alpha-LiFeO2-type InLiO₂ by HSE06@PBE -> computed band gap 3.3 eV; vs lab value: optical gap = 4.0 eV (from a Tauc plot, at an unstated temperature, by diffuse reflectance, on a powder)
Cd4Zn2S5Se (P1), neutral S vacancy (site 3 of 5), 24-atom cell, from the pure elements by rev-vdW-DF2 (remark: doubtful: it includes the strain energy of another functional's geometry) -> formation energy 2.6 eV
rutile TiO2 (P42/mnm), (110) surface, 6.4 Å film by HSE06 -> electron affinity 4.5 eV; vs lab value: TiO2 (rutile, P42/mnm): electron affinity = 4 eV
BN (Fmm2), ultrathin sheet, 1 ML by rev-vdW-DF2 -> electron affinity 1.7 eV; vs lab value: BN (cubic, F-43m): electron affinity = -0.3 eV
NbScN₂Br₂, ultrathin sheet by PBEsol -> lattice constant a 3.485 Å, lattice constant b 3.999 Å, height between the outermost atoms 5.722 Å
(100) intermetallic AgAl surface (P2/m), 13.5 Å thick layer by PBEsol+D3(BJ) (remark: doubtful: it includes the strain energy of another functional's geometry) -> surface energy 1.6 J/m2
TaBaNO₂ (P4/mmm) by PBEsol -> formation energy -2.4 eV/atom
(001) rock-salt GaN surface, 8.5 Å thick layer by r2SCAN+D3(BJ) -> ionization energy 4.9 eV; vs lab value: GaN (P63mc): ionisation energy = 7.5 eV (p-type; sum of electron affinity and band gap)